Task: estimate the DFT-r2SCAN result for In₂GaNAs₂ (#44).
Answer: formation enthalpy -0.16 eV atom⁻¹

Q: What does DFT-r2SCAN give for Cd₃As₂O₈ (#2)?
A: The computed band gap is 2.26 eV.

Task: estimate the PET-OMat-S (machine-learned potential) result for lithium thallium carbide (LiTlC) (#216).
Answer: bulk modulus B 71 GPa

Q: What does DFT-HSE06 give for HgBe2S2Se (R3m)?
A: The lowest Γ-point phonon frequency excluding acoustic modes (imaginary reported as negative) is 45.55 cm⁻¹.

Task: estimate the DFT-r2SCAN result for HfO2 (P42/nmc) (-3% biaxial strain in the (110) plane) (remark: without LO-TO splitting).
Answer: highest optical phonon frequency at Γ 725 cm⁻¹
In experiments on unstrained HfO2 (P21/c), the highest zone-centre phonon is 773 cm⁻¹ (Raman scattering).

Task: estimate the DFT-HSE06 result for NaGeP (P63mc).
Answer: V/N 21.7 Å³/atom

Task: estimate the r²SCAN+D3(BJ) result for Ti₃S₃Se₂Te (#146) (remark: without LO-TO splitting).
Answer: highest optical phonon frequency at Γ 363 cm⁻¹

Task: estimate the MS-PBEl result for γ''-NbNi₃ (#139) (ε_[001] = +1%, uniaxial).
Answer: V/N 12.0 Å³/atom
Measurements on unstrained NbNi3 (I4/mmm) find a volume of 12.14 Å³/atom (diffraction).

Q: What does r²SCAN+rVV10 give for the Ru-Pd compound RuPd₅ (#189) (ε_[112̄0] = +3%, uniaxial)?
A: The V/N is 14.6 Å³/atom.

Task: estimate the DFT (LDA) result for Be4Te3S (Pm) (remark: doubtful: it includes the strain energy of another functional's geometry).
Answer: enthalpy of mixing ΔH_mix from the R3̄m end members BeTe and BeS 40.42 meV atom⁻¹

Q: What does PBEsol0 give for sodium iridium selenide (NaIrSe₂) (#160) (lattice fixed to that of NaIrS₂)?
A: The computed band gap is 2.27 eV.

Task: estimate the r²SCAN+SOC result for Ga₄N₃P (#156).
Answer: formation enthalpy -0.40 eV atom⁻¹

Q: What does AFQMC give for lithium strontium selenide (Li₂SrSe₂) (#164)?
A: The cohesive energy is 3.842 eV atom⁻¹.

Task: estimate the PBEsol+D3(BJ) result for ZnTe (R-3m).
Answer: computed band gap 0.87 eV
Experimentally, ZnTe (F-43m) has a band gap of 2.26 eV (298 K).

Q: What does RS-DDH give for BeCu₂BrCl₃ (#8) (biaxially strained by -2.4% in the (010) plane)?
A: The computed band gap is 4.88 eV.

Q: What does rVV10 give for SnPt2S4Se2 (P3m1) (-1.5% uniaxial strain along [1-100])?
A: The V/N is 21.4 Å³/atom.

Task: estimate the DFT-PBEsol result for Mn₈BC₃ (#89).
Answer: V/N 8.3 Å³/atom

Q: What does DFT-r2SCAN give for ordered GaAs₀.₇₅Sb₀.₂₅ (#115)?
A: The lowest Γ-point phonon frequency excluding acoustic modes (imaginary reported as negative) is 57.91 cm⁻¹, the Tr(κ_L)/3 at 300 K is 25.41 W m-1 K-1, the phonon thermal conductivity κ_ph in the plane normal to c at 300 K is 27.34 W m-1 K-1, the lattice thermal conductivity κ_L along c at 300 K is 21.56 W m-1 K-1 and the directionally averaged lattice thermal conductivity at 300 K without isotope scattering is 25.97 W m-1 K-1.

Q: What does DFT-r2SCAN give for Mg₄GeSe₅ (#87) (remark: without LO-TO splitting)?
A: The highest optical phonon frequency at Γ is 235 cm⁻¹.

Task: estimate the DFT-PBEsol result for BaGa3Cd (I4mm).
Answer: lowest Γ-point phonon frequency excluding acoustic modes (imaginary reported as negative) 49.09 cm⁻¹

Task: estimate the DFT-PBEsol result for yttrium silicide (YSi₂) (#191) ([0001]–[11̄00] shear strain: +1.2%).
Answer: lowest Γ-point phonon frequency excluding acoustic modes (imaginary reported as negative) 140.0 cm⁻¹

Task: estimate the DFT-PBEsol result for titanium mercury selenide (TiHgSe₂) (#160).
Answer: mass density 7.422 g cm⁻³, average nearest-neighbor distance 2.754 Å, lattice parameter along the a axis 3.442 Å, length of lattice vector c 26.59 Å and average distance from the Ti site to its 6 nearest neighbors 2.531 Å

Task: estimate the DFT-r2SCAN result for Cs₂YSbTe₄ (#10).
Answer: V/N 40.0 Å³/atom

Task: estimate the HSEsol result for alpha-WP₂ (+3% [100] uniaxial strain, lateral dimensions fixed).
Answer: density of electronic states g(E) within roughly 0.2 eV on either side of the Fermi level 0.179 states/eV per atom, elastic strain energy 18.93 meV atom⁻¹ and uniaxial stress (tension positive) 13.57 GPa